Within GFN1-xTB (tight binding), B20 cobalt monosilicide (uniaxial [110] strain of +2.4%, laterally clamped) (remark: without LO-TO splitting) is found to have a highest zone-center phonon frequency of 395 cm-1. In experiments on unstrained CoSi (B20 cubic, P213), the highest zone-centre phonon is 423.4 cm⁻¹ (single crystal, 40 K, inelastic neutron scattering).
trigonal SnGeSi [#156] ((0001) in-plane biaxial strain of +2%) was studied in GFN1-xTB (tight binding), where its energy relative to the unstrained cell equals 6.985 meV/atom and its mean in-plane stress, positive in tension equals 2.140 GPa.
tetragonal W5Ru3 [#123] was studied in MACE-MPA-0 (machine-learned potential) (remark: doubtful: the cell is unstable against strain in DFT), where its elastic constant C11 equals 230.3 GPa, its elastic constant C12 equals 332.4 GPa, its elastic constant C13 equals 270.5 GPa, its elastic constant C33 equals 410.0 GPa and its elastic constant C44 equals 107.8 GPa.
Within HSE12s+SOC, tetragonal Ba4SbTe2Cl [#139] is found to have a calculated band gap of 0.98 eV.
tetragonal strontium hafnate ((110) in-plane biaxial strain of -1.5%) was studied in r2SCAN meta-GGA, where its volume equals 13.4 Å³/atom.
rhombohedral Hf5Ga2C3 [#166] (at a pressure of 12 GPa) was studied in r2SCAN meta-GGA, where its lowest optical phonon at the zone centre (negative if imaginary) equals 54.82 cm⁻¹.
tetragonal Ti2Ru [#139] was studied in r2SCAN meta-GGA, where its formation energy equals -0.57 eV/atom.
Within DFT-LDA, trigonal Si5C [#156] ((0001) in-plane biaxial strain of -1.6%) is found to have a volume of 15.9 Å³/atom.
hexagonal TaAu5 [#189] was studied in DFT (PBEsol), where its resistivity times mean free path, ρλ (in the basal plane) equals 16.26 10⁻¹⁶ Ω m², its resistivity times mean free path, ρλ (along c) equals 17.53 10⁻¹⁶ Ω m², its Poisson's ratio (Hill average) equals 0.371, its longitudinal speed of sound in a polycrystal equals 3.769 km/s, its transverse speed of sound in a polycrystal equals 1.709 km/s and its elastic Debye temperature equals 223.5 K.
Zn3HgSe4 [P-43m] was studied in r2SCAN meta-GGA, where its density equals 6.083 g/cm³, its mean distance to the nearest neighbour equals 2.489 Å, its lattice constant a equals 5.794 Å, its mean distance from Zn to its 4 nearest neighbours equals 2.468 Å and its mean distance from Hg to its 4 nearest neighbours equals 2.642 Å.
Within optB88-vdW, rhombohedral GaAlAsSb [#160] is found to have a calculated band gap of 0.00 eV.
Within r2SCAN meta-GGA, cubic LaZnCu4 [#216] is found to have an electron-phonon coupling constant λ of 0.496 and an electrons' mean free path at 300 K of 4.212 nm.